Calculated properties

At the r2SCAN+SOC level, Li₃BiS₄ (I4̄2m) shows an electron effective mass of 0.78 m₀.

At the DFT-r2SCAN level, In₄N₃P (Pm) shows an E_f of -0.06 eV per atom.

At the DFT-HSE06 level, Sr₂ZnPAs (P2₁/m) shows a calculated band-gap energy of 1.15 eV.

According to TASK, SrSb₂Sc₂O₇ (R32) has a harmonic average of the effective mass of holes over crystal directions of 1.709 m₀.

At the DFT-r2SCAN level, BaPbHfZrO₆ (Cm) shows an E_f of -3.18 eV per atom.

According to DFT-r2SCAN, ZnMg₃S₃Se (R3m) (+0.5% biaxial strain in the (11-20) plane) has a volume of 22.9 A^3/atom.

According to DFT-HSE06, Sr₂SiS₄ (Ama2) has a calculated direct band gap of 4.434 eV. In the lab, Sr2SiS4 (P21/m) shows an optical gap of 4.35 eV (roughly, the onset of absorption, at an unstated temperature, by diffuse reflectance, on a powder).

According to N12-SX, 2H-SnS2 (P-3m1) (at 3 GPa) has a calculated band-gap energy of 2.10 eV. Experimentally, SnS2 (hexagonal, P-3m1) at ambient pressure has a band gap of 2.3 eV.